Calculated properties

When tetragonal MgCaO2 (P4/mmm, tetragonal) is calculated with PBE, the atomic volume is 12 Å³/atom.
When monoclinic Cu7InO4 (C2/m, monoclinic) (-3% biaxial strain in the (001) plane) is calculated with PBEsol, the atomic volume is 14 Å³/atom.
We ran r2SCAN on hexagonal NbSiC2 (P6_3mc, hexagonal) and found that its atomic volume is 12 Å³/atom.
We ran PBEsol on tetragonal MoW7 (P-4m2, tetragonal) (-3% uniaxial strain along [110]) and found that its atomic volume is 16 Å³/atom.
We ran PBE on trigonal AlGa2P3 (P3m1, trigonal) and found that its atomic volume is 21 Å³/atom.
When rhombohedral Ru4Ge3Si (R3, rhombohedral) (-0.75% biaxial strain in the (0001) plane) is calculated with SevenNet-0+D3(BJ) (machine-learned potential), the atomic volume is 14 Å³/atom.
We ran PBEsol on Zr2FePt3 (R-3m) and found that its atomic volume is 16 Å³/atom.
When tetragonal Y2O2Se (I4/mmm, tetragonal) is calculated with MACE-MPA-0 (machine-learned potential), the atomic volume is 18 Å³/atom.
We ran r2SCAN+D3(BJ) on trigonal GeHg2SnO5 (P3m1, trigonal) and found that its atomic volume is 15 Å³/atom.
We ran PBE on monoclinic ScLaSi2O7 (C2, monoclinic) (-1% biaxial strain in the (001) plane) and found that its atomic volume is 13 Å³/atom.
When C15 Zn2Mg (Fd-3m, cubic) (started as R32) is calculated with PET-OMAD-S (machine-learned potential), the atomic volume is 16 Å³/atom. Measurements on Zn2Mg (P63/mmc) find a volume of 16.23 Å³/atom (diffraction).
When monoclinic Ti3SeS2 (Cm, monoclinic) is calculated with CHGNet 0.3.0 (machine-learned potential), the atomic volume is 16 Å³/atom.
When ZnGe2SiO5 (P3m1) is calculated with rVV10, the atomic volume is 13 Å³/atom.
We ran MACE-MPA-0 (machine-learned potential) on cubic Y2Mg3As4 (P-43m, cubic) and found that its atomic volume is 29 Å³/atom.
When monoclinic VInCd2O6 (C2/m, monoclinic) is calculated with PBEsol, the atomic volume is 12 Å³/atom.
We ran GFN1-xTB (tight binding) on wurtzite GaAs and found that its atomic volume is 24 Å³/atom. Measurements on GaAs (F-43m) find a volume of 22.59 Å³/atom (diffraction).
When rhombohedral ScLiS2 (R-3m, rhombohedral) is calculated with PET-OMat-S (machine-learned potential), the atomic volume is 18 Å³/atom.
We ran PBE on Tb5Co2Al (I4/mcm) and found that its atomic volume is 24 Å³/atom.
When monoclinic Al3InN4 (Cm, monoclinic) (+1.5% uniaxial strain along [010]) is calculated with r2SCAN, the atomic volume is 12 Å³/atom.
We ran r2SCAN on tetragonal SrO2 (I4/mmm, tetragonal) (at 4 GPa) and found that its atomic volume is 13 Å³/atom. Measurements on SrO2 (I4/mmm) at ambient pressure find a volume of 13.76 Å³/atom (diffraction).
When TiSi3O8 (Immm) is calculated with PBE, the atomic volume is 9 Å³/atom.
We ran PBEsol on orthorhombic AuNaO (Cmme, orthorhombic) and found that its atomic volume is 18 Å³/atom.
We ran PBEsol on Nb2O5 (I4/mmm) and found that its atomic volume is 19 Å³/atom. In experiments on Nb2O5 (C2/c), the volume is 11.91 Å³/atom (diffraction).
When Sc2In2AlN5 (R3m) (+2.4% biaxial strain in the (0001) plane) is calculated with PBE, the atomic volume is 12 Å³/atom.
We ran PBEsol on rhombohedral SnAlLi5Ag (R3m, rhombohedral) (-1.6% uniaxial strain along [0001]) and found that its atomic volume is 16 Å³/atom.
We ran PBE on orthorhombic AgAuCu2 (Pmm2, orthorhombic) (+1% biaxial strain in the (001) plane) and found that its atomic volume is 15 Å³/atom.
We ran PBEsol on B2 CoAl (Pm-3m) (at 3 GPa) and found that its atomic volume is 11 Å³/atom.
We ran PBEsol on MgCd2SeTe2 (P3m1) (-2.4% uniaxial strain along [1-100]) and found that its atomic volume is 31 Å³/atom.
When L10 PdZn (P4/mmm) is calculated with PW91, the atomic volume is 14 Å³/atom. When PdZn (P4/mmm) is measured, the volume is 14.06 Å³/atom (diffraction).
We ran r2SCAN on tetragonal ZrIrP2 (P4/nmm, tetragonal) and found that its atomic volume is 16 Å³/atom.
We ran revTPSS on NbMoN2 (Pmm2) (-3.6% biaxial strain in the (001) plane) and found that its atomic volume is 10 Å³/atom.
We ran PBE on trigonal Co2RuSi6 (P-3m1, trigonal) and found that its atomic volume is 14 Å³/atom.